Computed values

Na3As-type Na3Sb, (0001)-plane biaxial strain: +1.5% by PBE+D3(BJ) (remark: without LO-TO splitting) -> highest Γ-point phonon frequency 210 1/cm
Zr2CN [Pmmn] by DFT-PBEsol -> density of states within about 0.4 eV of the Fermi energy 0.362 states/eV per atom, total energy with respect to the Pm-ordered phase -2.809 meV/atom
Ga4O [P-43m], on the lattice of Ga4N by rev-vdW-DF2 -> density of states within about 0.2 eV of the Fermi energy 0.585 states/eV per atom
fcc Li, (111)-plane biaxial strain: +3% by DFT-PBE -> volume per atom 22 Å3/atom [expt.: unstrained Li (Fm-3m): volume 21.35 Å³/atom (diffraction)]
ordered GaSe0.75S0.25 [P3m1] by DFT (LDA) -> me* 0.13 m_0
BaBiO3 [Pm-3m], started as R32 by MACE-MPA-0 (machine-learned potential) -> volume per atom 17 Å3/atom [expt.: BaBiO3 (C2/m): volume 16.42 Å³/atom (diffraction)]
Mg2ZrTiO6 [P4/mmm] by DFT-PBEsol (remark: doubtful) -> hole effective mass (harmonic mean over directions) 1.649 m_0
ordered Cd0.5Zn0.5S [R3m] by DFT-PBE -> arithmetic mean of the Voigt and Reuss shear moduli 22.61 GPa, Hill Young's modulus EH 60.18 GPa, stiffness matrix element C11 92.08 GPa, stiffness matrix element C12 41.91 GPa, stiffness matrix element C13 39.20 GPa